First-principles data

## Ba(BF4)2 (C2/m)
QSGW with the vertex results
QP energy gap at the vertex-corrected QSGW level: 15.05 eV
smallest direct gap in vertex-corrected quasiparticle self-consistent GW: 15.07 eV

## TeOF$_2$ (P4$_1$)
DD-r²SCANH with spin-orbit coupling results
difference between the lowest direct and fundamental band gaps (E$_{dir}$ − E$_g$) in DD-r2SCANH: 0.05 eV

## Cs$_2$Rb$_2$V$_3$F$_{10}$ (I4/mmm)
r²SCAN+U results
maximum on-site magnetic moment: 2.31 μB
μ_0M_s: 0.00 T
FM stabilisation energy against the most favourable competing order: -24 meV per magnetic atom

## Cs2AuN3 (P4/mmm)
DFT (r2SCAN) results
heat of formation: -0.23 eV atom⁻¹

## Y$_6$Co$_6$Ni$_{16}$Sn (Fm$\bar{3}$m)
DFT (r2SCAN) results
net magnetization: 0.46 Bohr magnetons per atom

## Cd$_2$SnSe$_4$ (I$\bar{4}$)
r²SCAN+rVV10 results
heat of formation: -0.59 eV atom⁻¹

## PbLu$_2$TiO$_6$ (P2$_1$/m)
hybrid DFT (HSE06) results
theoretical smallest direct gap: 2.82 eV

## NaMn$_3$O$_6$ (Cmcm)
r²SCAN+U results
maximum on-site magnetic moment: 3.36 μB
μ_0M_s: 0.00 T
FM stabilisation energy against the most favourable competing order: -10 meV per magnetic atom

## AlP$_3$O$_9$ (P$\bar{6}$c2)
DFT (r2SCAN) results
average volume per atom: 13.0 Å3/atom
experimental value: AlP3O9 (P21/c): volume = 13.98 Å³/atom (296 K, diffraction)

## CdP2 (Pna21)
DFT (r2SCAN) results
shear modulus μ: 30 GPa
elastic modulus (E): 78 GPa

## rhombohedral LaAlO3 (R-3c)
DFT-PBE results
B$_0$: 180 GPa
experimental value: bulk modulus = 195.8 GPa (average of Carpenter et al.'s measured elastic constants)

## MoAl5 (P6322)
DFT (r2SCAN) results
net magnetization: 0.00 Bohr magnetons per atom

## Li$_2$LaSiO$_4$F (I4/mcm)
the learned potential PET-MAD, at its own relaxed structure and not DFT's results
equilibrium volume predicted by a machine-learned interatomic potential: 11.82 Å3/atom
MLIP formation energy (MLIP-relaxed structures): -3.159 eV atom⁻¹
MLIP energy above competing phases (MLIP-relaxed structures): 66 meV/atom

## MnWMoO$_6$ (Pc)
r²SCAN+U results
maximum on-site magnetic moment: 4.13 μB
μ_0M_s: 0.34 T
FM stabilisation energy against the most favourable competing order: -21 meV per magnetic atom

## TlTaS3 (P63mc)
r²SCAN+rVV10 results
net magnetization: 0.00 Bohr magnetons per atom

## Ta$_2$BC (Pmmn)
DFT (r2SCAN) results
B$_0$: 314 GPa

## TaV$_3$B$_6$C$_2$ (P6/mmm)
DFT (r2SCAN) results
theoretical energy gap: 0.00 eV

## CsEuZnO$_3$ (Cmcm)
the free ion's multiplets results
μ$_{eff}$ (free f ion, 300 K): 3.1 μB

## LaPtZn (Pnma)
DFT (r2SCAN) results
average volume per atom: 21.4 Å3/atom

## WMoC (P31m)
DFT (r2SCAN) results
D$_{calc}$: 12.97 g/cc
E$_{hull}$ (compound itself excluded from the hull): 66 meV/atom
crystal binding energy relative to isolated atoms: 7.13 eV atom⁻¹
density of states at the Fermi level: 0.58 per eV per atom

## rock-salt CaS (Fm-3m)
DFT-PBE results
heat of formation: -2.17 eV atom⁻¹
experimental value: formation enthalpy = -476.4 kJ/mol, or -2.469 eV/atom (298 K)

## LiLu2NbO6 (P21/c)
DFT (r2SCAN) results
heat of formation: -3.31 eV atom⁻¹

## CaCO$_3$ (P$\bar{6}$2c)
hybrid DFT (HSE06) results
net magnetization: 0.00 Bohr magnetons per atom

## KBaP (F-43m)
r²SCAN+rVV10 results
net magnetization: 0.00 Bohr magnetons per atom

## Cs$_2$NaInH$_6$ (Fm$\bar{3}$m)
hybrid DFT (HSE06) results
theoretical smallest direct gap: 2.63 eV

## CsSn (I4$_1$/a)
hybrid DFT (HSE06) results
theoretical energy gap: 1.14 eV

## BaSi$_5$PN$_9$ (Cm)
G0W0 with the Bethe-Salpeter equation (from r²SCAN) results
lowest direct excitonic transition energy from G₀W₀ and the Bethe–Salpeter equation: 5.76 eV
theoretical exciton binding energy E$_b$ accounted for in the optical band gap: 0.53 eV

## Cu2GeP2 (I-42d), no spin
DFT (r2SCAN) results
heat of formation: -0.03 eV atom⁻¹

## MnFe2Co (Fm-3m)
DFT-PBE results
average volume per atom: 11.4 Å3/atom

## 1T-MnO2 (P-3m1)
r²SCAN+rVV10 results
maximum on-site magnetic moment: 2.57 μB
μ_0M_s: 1.12 T
FM stabilisation energy against the most favourable competing order: 1 meV per magnetic atom
experimental value: MnO2 (P42/mnm): ordered moment = 2.34 μB (for Mn)

## MgZn$_3$Te$_4$ (Pmn2$_1$)
r²SCAN+rVV10 results
theoretical energy gap: 2.06 eV
experimental value: MgZn3Te4 (alloy, F-43m): band gap = 2.4 eV (UV-vis-NIR transmittance)

## Cs$_2$MgHgF$_6$ (P6$_3$/mmc)
HSEsol results
theoretical smallest direct gap: 4.00 eV
theoretical band gap including spin-orbit coupling: 3.88 eV
D$_{calc}$: 5.90 g/cc
E$_{hull}$ (compound itself excluded from the hull): -4 meV/atom